Simulation summary

NbVIr2O8 (Immm) was studied in r2SCAN, where its mean density of states in a window of roughly ±0.4 eV centred on E_F equals 0.319 states/eV per atom, its degree of spin polarisation around E_F equals 24.67 % and its largest single-site spin moment (m_max) equals 1.060 Bohr magnetons. Within r2SCAN, monoclinic La2Rh2Ag (P2/m, monoclinic) is found to have a mean density of states in a window of roughly ±0.4 eV centred on E_F of 0.558 states/eV per atom and a highest phonon frequency at q = 0 for the cell used in the calculation of 164.0 cm^-1. Within HSE06, TaSnSe2 (P-6m2) is found to have a mean density of states in a window of roughly ±0.4 eV centred on E_F of 0.349 states/eV per atom. rhombohedral SrCa3Pb6Ga2 (R3m, rhombohedral) (at the lattice parameters of SrCa3Mg6Ga2) was studied in r2SCAN+SOC (remark: doubtful), where its mean density of states in a window of roughly ±0.4 eV centred on E_F equals 0.425 states/eV per atom. hexagonal HfZrVN3 (P63mc, hexagonal) was studied in HSE06, where its mean density of states in a window of roughly ±0.4 eV centred on E_F equals 0.189 states/eV per atom. Within PBEsol, Al3N2As (P3m1) (on the lattice of Al3N2P) is found to have a mean density of states in a window of roughly ±0.4 eV centred on E_F of 0.166 states/eV per atom. Within HSE06, orthorhombic Ca3SeSi2C (Cmmm, orthorhombic) is found to have a mean density of states in a window of roughly ±0.4 eV centred on E_F of 0.133 states/eV per atom and a highest phonon frequency at q = 0 for the cell used in the calculation of 1061 cm^-1. Within rev-vdW-DF2, tetragonal Ta3S2 (I4/mmm, tetragonal) is found to have a mean density of states in a window of roughly ±0.4 eV centred on E_F of 0.539 states/eV per atom. Within PBEsol, tetragonal Sc4BiSb3Te4 (I4mm, tetragonal) is found to have a mean density of states in a window of roughly ±0.4 eV centred on E_F of 0.461 states/eV per atom, a G_H of 30.05 GPa, a Hill-averaged Young's modulus of 75.84 GPa, a c11 of 139.3 GPa, a c12 of 11.44 GPa and a c13 of 17.28 GPa. tetragonal CrCu2ScN (P4/mmm, tetragonal) was studied in rev-vdW-DF2, where its mean density of states in a window of roughly ±0.4 eV centred on E_F equals 0.856 states/eV per atom and its degree of spin polarisation around E_F equals -3.78 %. ZrTa2C (C2/m) was studied in PBEsol, where its mean density of states in a window of roughly ±0.4 eV centred on E_F equals 0.538 states/eV per atom. monoclinic Sc3IrPt2 (C2/m, monoclinic) was studied in HSE06 (remark: doubtful: the cells may differ in a second way, such as a distortion that only some of them made, so their differences needn't come from the stated change), where its mean density of states in a window of roughly ±0.4 eV centred on E_F equals 0.435 states/eV per atom. Within PBEsol, BaSr3Cu4Sb4 (C2/m) is found to have a mean density of states in a window of roughly ±0.4 eV centred on E_F of 0.221 states/eV per atom, a highest phonon frequency at q = 0 for the cell used in the calculation of 191.4 cm^-1 and an alloy formation enthalpy from the P63/mmc parent compounds BaCuSb and SrCuSb of 3.651 meV atom⁻¹. L10 PtMn (+1.5% (110) biaxial strain) was studied in PBEsol, where its mean density of states in a window of roughly ±0.4 eV centred on E_F equals 0.626 states/eV per atom, its highest phonon frequency at q = 0 for the cell used in the calculation equals 225.5 cm^-1, its largest single-site spin moment (m_max) equals 3.534 Bohr magnetons, its strain energy per atom equals 5.607 meV atom⁻¹ and its half-trace of the in-plane stress tensor (compression negative) equals 4.248 GPa. In the lab, unstrained PtMn (P4/mmm) shows an ordered moment of 4.3 μB (powder, for Mn, 295 K, neutron diffraction). triclinic W2Al2S3O5 (P1, triclinic) was studied in LDA, where its mean density of states in a window of roughly ±0.4 eV centred on E_F equals 0.345 states/eV per atom. Within r2SCAN, TaVN2 (P31m) (remark: doubtful) is found to have a mean density of states in a window of roughly ±0.4 eV centred on E_F of 0.211 states/eV per atom. Within r2SCAN, orthorhombic BaMgAu2Sn (F222, orthorhombic) is found to have a mean density of states in a window of roughly ±0.4 eV centred on E_F of 0.464 states/eV per atom. Within PBEsol, Co6ZnGaGe4 (P6/mmm) is found to have a mean density of states in a window of roughly ±0.4 eV centred on E_F of 0.873 states/eV per atom, a degree of spin polarisation around E_F of -10.79 % and a largest single-site spin moment (m_max) of 0.465 Bohr magnetons. monoclinic LaIr (C2/m, monoclinic) was studied in r2SCAN, where its mean density of states in a window of roughly ±0.4 eV centred on E_F equals 0.867 states/eV per atom. Within r2SCAN, orthorhombic Co2Al2SiGe (Imma, orthorhombic) is found to have a mean density of states in a window of roughly ±0.4 eV centred on E_F of 0.338 states/eV per atom, a degree of spin polarisation around E_F of 25.19 %, a highest phonon frequency at q = 0 for the cell used in the calculation of 423.5 cm^-1 and a largest single-site spin moment (m_max) of 0.621 Bohr magnetons. Within HSE06, In5B2Sb7 (I-4m2) is found to have a mean density of states in a window of roughly ±0.4 eV centred on E_F of 0.069 states/eV per atom. Within vdW-DF-cx, Hf2Zr2Se5Te3 (Pm) is found to have a mean density of states in a window of roughly ±0.4 eV centred on E_F of 0.212 states/eV per atom. Within r2SCAN+D3(BJ), trigonal PtSSe (P3m1, trigonal) (at a pressure of 6 GPa) is found to have a mean density of states in a window of roughly ±0.4 eV centred on E_F of 0.214 states/eV per atom. tetragonal ScRhNi2 (P4/mmm, tetragonal) was studied in HSE12 (remark: doubtful: it relaxed to a cell whose proportions differ from the given one's by over 8%), where its mean density of states in a window of roughly ±0.4 eV centred on E_F equals 0.244 states/eV per atom, its degree of spin polarisation around E_F equals -20.65 % and its largest single-site spin moment (m_max) equals 0.835 Bohr magnetons. Within HSE06, trigonal TiMoSiC3 (P3m1, trigonal) is found to have a mean density of states in a window of roughly ±0.4 eV centred on E_F of 0.109 states/eV per atom. Within rev-vdW-DF2, tetragonal CaLa2CSn (P4/mmm, tetragonal) is found to have a mean density of states in a window of roughly ±0.4 eV centred on E_F of 0.347 states/eV per atom. tetragonal Ta3Nb5Mo4 (I4/mmm, tetragonal) was studied in optB88-vdW, where its mean density of states in a window of roughly ±0.4 eV centred on E_F equals 0.983 states/eV per atom. Within PBEsol, monoclinic MgAgSe2O6 (C2/m, monoclinic) is found to have a mean density of states in a window of roughly ±0.4 eV centred on E_F of 0.208 states/eV per atom, a G_H of 19.86 GPa, a Hill-averaged Young's modulus of 52.35 GPa, a Hill-averaged Poisson ratio of 0.318, a polycrystalline longitudinal elastic wave velocity v_l of 4.125 km s⁻¹ and a transverse acoustic velocity v_T in polycrystalline form of 2.129 km s⁻¹. Within r2SCAN, tetragonal Sc2TiMgN (P4/mmm, tetragonal) is found to have a mean density of states in a window of roughly ±0.4 eV centred on E_F of 0.676 states/eV per atom and a highest phonon frequency at q = 0 for the cell used in the calculation of 500.6 cm^-1. Within LDA, half-Heusler MgPtSb is found to have a mean density of states in a window of roughly ±0.4 eV centred on E_F of 0.418 states/eV per atom. tetragonal Mg6NiPtPd4 (I4/mmm, tetragonal) (-0.8% [001] uniaxial strain) was studied in PBEsol, where its mean density of states in a window of roughly ±0.4 eV centred on E_F equals 0.307 states/eV per atom, its strain energy per atom equals 0.206 meV atom⁻¹ and its uniaxial stress (tension positive) equals -0.495 GPa. Within HSE06, orthorhombic Fe4ZnGa3Al4 (Imm2, orthorhombic) is found to have a mean density of states in a window of roughly ±0.4 eV centred on E_F of 0.208 states/eV per atom.